Computed values

| formula | space group | system | experimental value | functional | remark | result |
|---|---|---|---|---|---|---|
| La2YLuO6 | Pm | - | - | r2SCAN | - | CBM effective mass 1.22 m_0 |
| AgAlGeSe4 | #82 | - | - | PET-OMAD-S (machine-learned potential) | - | formation energy from the elements -0.4 eV per atom |
| ZrNbCAs | #164 | 15% unlike-species pairs, P-3m1 ordering | - | r2SCAN | - | atomic volume 15 A^3/atom |
| CrB3 | #166 | cell parameters taken from VB3 | - | SCAN | - | theoretical VBM–CBM gap 0.0 eV |
| Ba5V5O14 | #164 | under 4 GPa pressure | - | PBEsol | doubtful | atomic volume 14 A^3/atom |
| ordered CdSe0.125S0.375Te0.5 | #6 | under 3 GPa pressure | - | HSE12s | - | theoretical direct gap Eg,dir 0.965 eV |
| MgBi2O6 | #162 | - | - | WC | doubtful: it includes the strain energy of another functional's geometry | formation energy from the elements -1.1 eV per atom |
| Cu4Al | #198 | (001) biaxial strain, ε = +3% | - | LAK | - | electronic density of states near the Fermi level (within about 0.4 eV) 0.261 states/eV per atom |
| Mg3Se2Te | #156 | - | - | r2SCAN | - | formation energy from the elements -1.3 eV per atom |
| LiS | #194 | +4.5% biaxial strain in (0001), no Poisson relaxation | - | PET-OMat-S (machine-learned potential) | - | energy difference ΔE with respect to the unstrained lattice 17.45 meV/atom; ⟨σ∥⟩ (tension positive) 3.555 GPa |
| WTi3O8 | #71 | (001) biaxial strain, ε = -1.2% | - | PBEsol | - | magnetization M 0.1 Bohr magnetons per atom |
| FeCo2PdNi4 | P-4m2 | - | - | PBEsol | - | atomic volume 11 A^3/atom |
| BaCoC2O6 | #166 | NSP calculation | - | optB86b-vdW | - | electronic density of states near the Fermi level (within about 0.4 eV) 0.329 states/eV per atom |
| ordered SnTe0.25S1.75 | #156 | (0001) biaxial strain, ε = +3% | - | rVV10 | doubtful: the gap is so narrow that the bands may be inverted | CBM effective mass 0.08 m_0 |
| ordered PbHf0.5Zr0.5O3 | #225 | cell parameters taken from Pb2HfTiO6 | - | r2SCAN | - | average distance from each atom to its closest neighbor 2.178 Å; mean distance d_avg of the 6 nearest atoms from the Zr site 2.021 Å |
| Ge2SnS3 | #59 | - | - | LAK | doubtful: it includes the strain energy of another functional's geometry | formation energy from the elements -0.2 eV per atom |
| NbMoSi3C5 | #156 | - | - | PBEsol | - | electronic density of states near the Fermi level (within about 0.2 eV) 0.367 states/eV per atom |
| Tl2MgH4 | #139 | - | - | PBEsol | doubtful: the cell is unstable against strain in DFT | single-crystal elastic constant C11 49.49 GPa; single-crystal elastic constant C12 18.30 GPa; single-crystal elastic constant C13 12.85 GPa; single-crystal elastic constant C33 50.92 GPa; single-crystal elastic constant C44 -18.91 GPa |
| C16H11ClO | #1 | +2.25% strain applied along the [010] axis | - | r2SCAN+D3(BJ) | - | theoretical VBM–CBM gap 2.4 eV |
| Au5Ge | #155 | - | - | PBEsol | - | lowest zone-centre optic mode frequency (negative when imaginary) 26.46 1/cm |
| K2GeBr6 | I4/m | on the lattice of K2GeCl6 | - | r2SCAN | - | single-crystal elastic constant C33 57.15 GPa; single-crystal elastic constant C44 2.44 GPa; Poisson's ratio (Voigt–Reuss–Hill average) 0.433 |
| CrTaNbN3 | P3m1 | - | - | PBEsol | - | electronic density of states near the Fermi level (within about 0.2 eV) 0.396 states/eV per atom; spin polarisation near the Fermi level -17.35 %; largest on-site spin moment 2.120 Bohr magnetons |
| Al2SnSi3O11 | P1 | - | - | HSE06+D3(BJ) | - | theoretical VBM–CBM gap 4.2 eV |
| SnSe | #221 | - | SnSe (Fm-3m): volume 27.27 Å³/atom (diffraction) | r2SCAN | - | atomic volume 25 A^3/atom |